First-principles data

compound  space group  case  theory  remark  result  experiment
KGeI3  R3c  -  r2SCAN+rVV10  -  magnetic moment 0.0 μB per atom  -
KTiO2  R-3m  -  DFT-PBE  -  magnetic moment 0.0 μB per atom  -
K7GdO5  P1  -  DFT-r2SCAN  the magnetic order is undecided  max. atomic moment 6.80 Bohr magnetons; J_s 0.29 T; E(lowest non-FM order) − E(FM) 0.0 meV per magnetic atom  -
CsZnF3  P63/mmc  -  DFT-r2SCAN  -  formation enthalpy -2.8 eV per atom  -
NaPt3B  Pm-3m  -  r2SCAN+rVV10  -  mean atomic volume 15 Å³/atom  NaPt3B (P6/mmm): volume 14.67 Å³/atom (diffraction)
(10-11)-oriented ordered Cd0.6Zn0.4Cl2 surface  R-3m  -  r2SCAN+rVV10  -  specific surface energy 0.2 J/m2  -
PrOs4B4  P42/n  -  DFT-r2SCAN  4f moments left out  magnetic moment 0.0 μB per atom  -
(001)-oriented KAcRh4As4 surface  P4/mmm  -  r2SCAN+rVV10  -  workfunction 1.5 eV  -
HfSnGeS6  P312  -  r2SCAN+rVV10  -  theoretical density 4.65 g/cm³; formation energy with respect to competing phases 122 meV/atom; crystal binding energy relative to isolated atoms 4.42 eV per atom  -
TiRh3H  Pm-3m  -  r2SCAN+rVV10  -  theoretical density 10.31 g/cm³; formation energy with respect to competing phases -44 meV/atom; crystal binding energy relative to isolated atoms 5.53 eV per atom; density of states at the Fermi energy 0.39 per eV per atom  -
YCuOSe  R-3m  -  r2SCAN+rVV10  -  magnetic moment 0.0 μB per atom  -
TmScPt  I4/mmm  -  DFT-r2SCAN  -  mean atomic volume 22 Å³/atom  -
Dy2GeI2  R-3m  -  DFT-HSE06  4f levels left out  calculated band-gap energy 0.4 eV  -
CaScGa  I4/mmm  -  DFT-PBE  -  magnetic moment 0.0 μB per atom  -
HO–Si(NH)–CH2–Si–OCH3 dimer under −1% strain  -  -  DFT-PBE  -  steric and strain contribution to the energy 1.34 eV per dimer; ionisation energy 3.79 eV  -
NdNi4In  F-43m  compare: mixture  RPBE against the same mixture relaxed again  -  RPBE formation energy with respect to the mixture of competing phases 1 meV/atom  -